Calculated properties

When Ni$_{4}$TiSiO$_{8}$ in F$\bar{4}$3m, cubic (+0.8% axial strain in the [001] direction) is calculated with PBEsol, the volume is 9.7 Å³ per atom.
When a two-dimensional crystal of WSSe is calculated with HSEsol (remark: doubtful), the ionization energy is 5.56 eV.
We ran PBEsol on a sheet of PbSe (+2.4% biaxial strain in its plane) and found that its hole mass (harmonic mean over directions) is 0.138 m_e, its energy relative to the unstrained cell is 13.05 meV/atom and its mean in-plane stress, positive in tension is 1.737 N/m.
When InP (F-43m) is measured, the microindentation hardness is 540 kgf/mm², or 5.3 GPa and the longitudinal speed of sound is 5.16 km/s. When InP (zincblende, F-43m) is measured, the Poisson's ratio is 0.369 (single crystal, 300 K, stress and transverse strain within {111} plane, from measured elastic constants, ultrasonic wave velocities) and the transverse speed of sound is 3.103 km/s (300 K, one of two shear modes). We ran r2SCAN+D3(BJ) on WZ indium monophosphide and found that its elastic constant C33 is 140.7 GPa, its elastic constant C44 is 28.33 GPa, its Poisson's ratio (Hill average) is 0.293, its Vickers hardness (empirical estimate) is 5.169 GPa, its longitudinal speed of sound in a polycrystal is 4.947 km/s and its transverse speed of sound in a polycrystal is 2.675 km/s.
When ordered AlAs$_{0.875}$Sb$_{0.125}$ in Pm, monoclinic is calculated with GFN1-xTB (tight binding), the lowest optical phonon at the zone centre (negative if imaginary) is -27.51 cm⁻¹.
When Ru$_{2}$CoPd in P4/mmm, tetragonal is calculated with PET-OMat-S (machine-learned potential), the volume is 13.4 Å³ per atom.
We ran PBEsol on tistarite (dititanium trioxide) (+3% (0001) biaxial strain, out-of-plane dimension fixed) (remark: doubtful) and found that its density of states within about 0.2 eV of the Fermi level is 0.379 states/eV per atom.
When potassium lanthanum tetrafluoride in P$\bar{6}$m2, hexagonal is calculated with PBE+D3(BJ), the volume is 13.9 Å³ per atom.
When ordered GaP$_{0.25}$As$_{0.5}$Sb$_{0.25}$ in Pmm2, orthorhombic is calculated with PBEsol (remark: doubtful: the gap is so narrow that the bands may be inverted), the hole mass (harmonic mean over directions) is 0.064 m_e.
When tetrachlorotitanium in P2/c, monoclinic is calculated with GW (G0W0 from PBEsol), the theoretical smallest direct gap is 4.795 eV.
Measurements on SiO2 (P3121) at ambient pressure find a volume of 12.62 Å³/atom (diffraction). When beta-cristobalite silicon(IV) oxide in I$\bar{4}$2d, tetragonal (under 2.5 GPa) is calculated with PBEsol, the volume is 12.5 Å³ per atom.
We ran PBE on TiV$_{2}$NbO$_{8}$ in Cmmm, orthorhombic (-1.5% axial strain in the [100] direction) and found that its theoretical band gap is 0.00 eV.